First-principles data

NbSn2Se6 [C2/m] was studied in DFT-LDA, where its V/N equals 23.6 Å3/atom.
GeMoSi3W [Amm2] was studied in MACE-MPA-0 (machine-learned potential), where its V/N equals 14.0 Å3/atom.
Within GGA-PBE, BiO3Sc [P63/mmc] is found to have a V/N of 15.6 Å3/atom. In the lab, BiO3Sc (C2) shows a volume of 13.73 Å³/atom (diffraction).
KNa2S3 [Amm2] was studied in SevenNet-l3i5 (machine-learned potential), where its V/N equals 25.9 Å3/atom.